Computed values

Compound  Symmetry  System  Theory  Remark  Result  expt.
CuAu-I ordered InGaAs2  P-4m2  -  PET-OMAD-S (machine-learned potential)  -  shear modulus (Hill average) 28.83 GPa; Young's modulus (Hill average) 74.15 GPa; elastic constant C11 103.5 GPa; elastic constant C12 23.87 GPa; elastic constant C13 44.81 GPa; elastic constant C33 85.25 GPa  -
rhombohedral ordered GaP0.5As0.5  R-3m, #166  -  PET-OMat-S (machine-learned potential)  -  shear modulus (Hill average) 30.15 GPa; Young's modulus (Hill average) 80.07 GPa; elastic constant C11 125.4 GPa; elastic constant C12 52.71 GPa; elastic constant C13 59.11 GPa; elastic constant C33 105.9 GPa  -
CdMgSe2  R3m  -  DFT-PBEsol  -  density 4.502 g/cm³; mean distance to the nearest neighbour 2.588 Å; lattice constant a 4.259 Å; lattice constant c 20.76 Å; mean distance from the Mg site to its 4 nearest neighbours 2.578 Å  -
cubic lithium fluoride  Fm-3m, #225  at 15 GPa  DFT-PBEsol  -  volume 6.9 Å³/atom  LiF (Fm-3m) at ambient pressure: volume = 8.17 Å³/atom (diffraction)
B2 AuZn  Pm-3m  -  CHGNet 0.3.0 (machine-learned potential)  without LO-TO splitting  highest zone-center phonon 89 cm-1  -
CaMg2N2  P-3m1  -  DFT-HSE06  -  calculated smallest direct gap 3.280 eV  band gap = 3.2 eV (trigonal P-3m1, powder, 300 K, diffuse reflectance)
hexagonal VNbC2  P-6m2, #187  -  DFT-PBEsol  -  calculated band gap 0.00 eV  -
Heusler LuCu2In  -  -  PET-OMAD-S (machine-learned potential)  -  shear modulus (Hill average) 36.72 GPa; Young's modulus (Hill average) 97.57 GPa; elastic constant C11 126.9 GPa; elastic constant C12 78.74 GPa; elastic constant C44 48.76 GPa; Poisson's ratio (Hill average) 0.328  -